DFT results

Q: What does r2SCAN give for Zr2TcRh (Fm-3m)?
A: The net magnetic moment μ is 0.00 μB/atom.

Q: What does r2SCAN give for the (10-14) surface of geikielite (MgTiO3) (R-3)?
A: The r²SCAN adsorption energy E_ads of molecularly adsorbed H2 is -0.14 eV.

Task: estimate the r2SCAN result for trigonal Sr3MgTa2O9 (P-3m1).
Answer: bulk modulus B_0 155 GPa

Task: estimate the r2SCAN+rVV10 result for a monoclinic HfZrO4(010) slab (P21/c).
Answer: surface energy σ 1.63 J m⁻²

Q: What does r2SCAN give for FeNi2B (Pnma)?
A: The volume per atom is 9.5 Å3/atom.

Q: What does r2SCAN+rVV10 give for Tl3NbTe4 (I-43m)?
A: The net magnetic moment μ is 0.00 μB/atom.

Task: estimate the r2SCAN+rVV10 result for orthorhombic NaZr2Cl6F2 (Immm).
Answer: ρ 2.94 g cm⁻³, energy above the convex hull of competing phases 61 meV/atom and E_coh 4.60 eV per atom

Task: estimate the r2SCAN result for a tetragonal Ba8Ta7ReO16N8(100) slab (P4mm).
Answer: surface energy σ 1.28 J m⁻²

Q: What does r2SCAN give for Sm2Cd7 (P-3m1)?
A: The ρ is 8.61 g cm⁻³, the energy above the convex hull of competing phases is 57 meV/atom and the Fermi-level density of states is 0.31 per eV per atom.

Q: What does r2SCAN give for orthorhombic Sr8Pd23TaO32 (Imm2)?
A: The shear modulus μ is 65 GPa and the Young's modulus is 174 GPa.

Q: What does r2SCAN give for a monoclinic Sc5S7(31-1) slab (C2/m)?
A: The surface energy σ is 0.64 J m⁻².

Task: estimate the r2SCAN+rVV10 result for hexagonal Ti10Ga3Sb3 (P-62m).
Answer: net magnetic moment μ 0.00 μB/atom

Q: What does r2SCAN give for Hf4S (P2/c)?
A: The net magnetic moment μ is 0.00 μB/atom.

Q: What does r2SCAN+rVV10 give for hexagonal NbNiOs (P63/mmc)?
A: The net magnetic moment μ is 0.00 μB/atom.

Task: estimate the RPBE result for an orthorhombic Ti3CuO(130) slab (Cmcm).
Answer: DFT (RPBE) adsorption energy for O* -2.68 eV

Q: What does r2SCAN+DMFT at 600 K with a fixed double counting give for orthorhombic Mn2Ir (Cmcm) (double counting: fixed, kelvin: 600)?
A: The minimum of the magnetic-ion character at the VBM and at the CBM (DMFT, 0 if gapless or if the gap is set by a wide band) is 0.00 %.

Q: What does r2SCAN give for a neutral N vacancy in monoclinic LuZr2N3 (C2/m) (nitrogen-rich environment)?
A: The formation enthalpy is 4.05 eV.

Task: estimate the G0W0 from r2SCAN (with r2SCAN's spin-orbit coupling added) result for trigonal CdZn4Te5 (P3m1).
Answer: calculated smallest direct gap from G0W0 with spin-orbit coupling 1.85 eV and calculated ΔE_g (direct minus fundamental, SOC-corrected G0W0) 0.00 eV

Task: estimate the r2SCAN result for tetragonal Y4Bi2O (I4/mmm).
Answer: shear modulus μ 40 GPa and Young's modulus 102 GPa

Q: What does r2SCAN give for the (010) surface of Zr2Ni2Si3 (Cmcm) (no spin)?
A: The vacuum work function is 4.29 eV.

Task: estimate the r2SCAN result for rhombohedral NaLuO2 (R-3m).
Answer: bulk modulus B_0 98 GPa

Task: estimate the r2SCAN+rVV10 result for orthorhombic ZnAlSbTe (Pmn21).
Answer: calculated energy band gap 1.81 eV

Task: estimate the r2SCAN result for monoclinic Dy2O3.
Answer: depth of the in-gap state of the self-trapped hole 1.83 eV and E_ST (hole) 0.50 eV

Q: What does r2SCAN give for MgPd4Au4 (I4/mmm)?
A: The shear modulus μ is 47 GPa and the Young's modulus is 128 GPa.

Q: What does r2SCAN+U give for CoCrO4 (Cmcm)?
A: The bulk modulus B_0 is 79 GPa.

Task: estimate the RPBE result for an orthorhombic Ru5CuAl6(100) slab (Immm).
Answer: surface energy σ 1.97 J m⁻²

Q: What does HSE06 give for CsSc(SeO3)2 (Pnma)?
A: The calculated energy band gap is 5.83 eV.
Experimentally, CsSc(SeO3)2 (Pnma) has an optical gap of 5.2 eV (298 K, UV-vis diffuse reflectance).

Task: estimate the r2SCAN result for tetragonal Ti4TaC5 (I4/mmm).
Answer: ρ 6.93 g cm⁻³, energy above the convex hull of competing phases 14 meV/atom, E_coh 7.44 eV per atom and Fermi-level density of states 0.19 per eV per atom

Task: estimate the r2SCAN result for a neutral Ti vacancy in TiIr7 (Fm-3m) (Ti-rich).
Answer: formation enthalpy 4.22 eV

Q: What does r2SCAN+rVV10 give for tetragonal LaCu2Bi2 (P4/nmm) (spin polarization neglected)?
A: The volume per atom is 23.5 Å3/atom.

Task: estimate the HSE06 result for tetragonal In3SbSe2 (I4/mmm).
Answer: calculated energy band gap 0.00 eV

Task: estimate the a fit to the RPA's screening (on r2SCAN's bands) result for BiGa2S4 (P4/nnc).
Answer: range-separation parameter of the model dielectric function 1.21 Å⁻¹